Simulation summary

r²SCAN run on YNi4PdP3 in Cmcm finished: volume = 13.7 Å³ per atom
r²SCAN run on In₈Co₁₆Zr₇Sc in Fm-3m finished: volume = 15.6 Å³ per atom
PBE run on double perovskite TaScCa₂O₆ finished: volume = 12.5 Å³ per atom
r²SCAN run on InMnO₃ in P6₃cm finished: volume = 11.5 Å³ per atom
r2SCAN+rVV10 run on RhOCl₂ in P4₂/mcm finished: volume = 19.0 Å³ per atom
PBE run on ScAl2 in P63/mmc finished: volume = 18.2 Å³ per atom
r2SCAN+rVV10 run on sulvanite-type Cu3TaS4 in P-43m finished: volume = 20.2 Å³ per atom
PBE run on InAuLa₂ in Fm-3m finished: volume = 29.5 Å³ per atom
r²SCAN run on TaOsK₂O₆ in Fm-3m finished: volume = 12.2 Å³ per atom
PBE run on AgSrSb in P6₃/mmc finished: volume = 29.1 Å³ per atom [measured: volume 27.93 Å³/atom (diffraction)]
r2SCAN+U run on FeK₂O₃ in Cmcm finished: volume = 15.2 Å³ per atom
PBE run on LuSF in R-3m finished: volume = 18.7 Å³ per atom [measured: volume 18.72 Å³/atom (diffraction)]
r²SCAN run on PtK₂P₂ in Cmcm finished: volume = 27.3 Å³ per atom
r2SCAN+rVV10 run on BiBaO₂I in P4/mmm finished: volume = 24.0 Å³ per atom [measured: BiBaO2I (Cmcm): volume 24.69 Å³/atom (diffraction)]
r2SCAN+rVV10 run on Cu₈Li₃Se₈ in P4/mmm finished: volume = 19.1 Å³ per atom
r²SCAN run on Nb₄GdGe in Cmcm finished: volume = 19.7 Å³ per atom
r²SCAN run on Ag₂Rb₂F₅ in P4/mmm finished: volume = 18.6 Å³ per atom
r²SCAN run on Sr2PbCu2O5 in Cm finished: volume = 14.2 Å³ per atom
PBE run on SiB₄CP₄ in R3m finished: volume = 11.5 Å³ per atom
r²SCAN run on HfCuNS in R-3m finished: volume = 14.0 Å³ per atom
r²SCAN run on HgAgSI in Pmc2₁ finished: volume = 30.2 Å³ per atom [measured: HgAgSI (Pmma): volume 29.06 Å³/atom (diffraction)]
PBE run on LaRhIn5 in P4/mmm finished: volume = 24.8 Å³ per atom
PBE run on CaNaP in P-62m finished: volume = 22.9 Å³ per atom
r²SCAN run on K2CoH7 in P3m1 finished: volume = 11.8 Å³ per atom
r²SCAN run on AgNaI₂ in P4/nmm finished: volume = 31.0 Å³ per atom
r2SCAN+U run on CdCr2O7 in R-3c finished: volume = 18.0 Å³ per atom
r2SCAN+rVV10 run on LaPI in C2/m finished: volume = 33.9 Å³ per atom
PBE run on Al₄Pt₂Ir₂Sm₃ in Immm finished: volume = 19.5 Å³ per atom
r2SCAN+U run on K3CrO4 in Pnma finished: volume = 17.0 Å³ per atom
r²SCAN run on tetragonal Rb₂TeI₆ finished: volume = 44.9 Å³ per atom
r²SCAN run on CsNbTe3 in C2221 finished: volume = 37.2 Å³ per atom
HSE06 run on Mg₂SeS in I-42d finished: volume = 24.5 Å³ per atom